Task: estimate the HSE06@PBE result for the SnGeSi4 (11-20) surface (P3m1, #156) (8.1 Å thick hydrogen-passivated film).
Answer: calculated energy band gap 1.79 eV

Task: estimate the LDA result for lithium aluminate (P4_12_12, #92).
Answer: calculated energy band gap 4.63 eV

Q: What does PBE give for Sc4AlN5 (R-3m, #166)?
A: The calculated energy band gap is 0.18 eV.

Task: estimate the HSE06@PBE result for B2SbP (P-4m2, #115).
Answer: calculated energy band gap 1.17 eV

Task: estimate the PBE+D3(BJ) result for HfSeTe (P2/m).
Answer: calculated energy band gap 0.00 eV

Task: estimate the PBEsol result for InGaP2 (P3m1).
Answer: calculated energy band gap 0.80 eV
In the lab, InGaP2 (phase not stated) shows a band gap of 1.8 eV.

Task: estimate the HSE06@PBE result for K3RbCd4Cl12 (Im-3m, #229).
Answer: calculated energy band gap 3.01 eV

Task: estimate the HSE06 result for the (11-20) surface of CdHgTe2 (R3m) (7.1 Å film).
Answer: calculated energy band gap 1.66 eV

Task: estimate the LDA result for the α-cristobalite silica (100) surface (P4_32_12, #96) (d_slab = 10.2 Å).
Answer: calculated energy band gap 2.12 eV
When bulk SiO2 (phase not stated) is measured, the band gap is 9.0 eV (indirect).

Task: estimate the optB88-vdW result for a sheet of WMoSe4 (Pmmn, #59) (1L).
Answer: calculated energy band gap 1.42 eV
When Mo0.5W0.5Se2 (monolayer, P63/mmc) is measured, the optical gap is 1.57 eV (monolayer, 300 K, photoluminescence).

Task: estimate the HSE06+D3(BJ) result for GdInN2 (R-3m, #166).
Answer: calculated energy band gap 2.08 eV

Q: What does PBE0 give for Sb2SeS2 (Pnma)?
A: The calculated energy band gap is 2.19 eV.
Experimentally, Sb2SeS2 (alloy, Pnma) has a band gap of 1.42 eV (film, optical transmission).

Q: What does HSE06 give for CuInF4 (C2/m, #12)?
A: The calculated energy band gap is 0.79 eV.

Q: What does PBE+D3 give for a sheet of BP?
A: The calculated energy band gap is 0.93 eV.

Task: estimate the PBEsol+D3(BJ) result for Bi2InSbTe6 (Pm, #6).
Answer: calculated energy band gap 0.00 eV

Q: What does PBEsol give for a (101) film of BaZn2As2 (about 8 Å thick (on the ordered crystal's own axes))?
A: The calculated energy band gap is 0.57 eV.